Experimentally, unstrained BaTe (Fm-3m) has a volume of 42.62 Å³/atom (diffraction). Within PET-MAD-S 1.6+D3(BJ) (machine-learned potential), rocksalt BaTe [#225] (+0.75% biaxial strain in the (001) plane) is found to have an atomic volume of 43.4 Å^3/atom. tetragonal SnTiO3 [P4mm] was studied in PBEsol, where its atomic volume equals 12.9 Å^3/atom. Within PBEsol, tetragonal SnSi$_{11}$ [#115] is found to have an atomic volume of 21.1 Å^3/atom. When Ti (P63/mmc) is measured, the volume is 17.64 Å³/atom (diffraction). α-Ti [#194] was studied in r2SCAN, where its atomic volume equals 17.3 Å^3/atom. Within r2SCAN, monoclinic YRhC$_2$ [#5] is found to have an atomic volume of 13.3 Å^3/atom. trigonal Zr$_2$Sn$_3$S$_7$Se$_3$ [#156] was studied in HSE06+D3(BJ), where its atomic volume equals 22.3 Å^3/atom. Within PBEsol, rhombohedral NaTe [#160] is found to have an atomic volume of 31.4 Å^3/atom. Within PBEsol, tetragonal ordered LaRuSi$_{0.75}$Ge$_{0.25}$ [#107] is found to have an atomic volume of 20.9 Å^3/atom.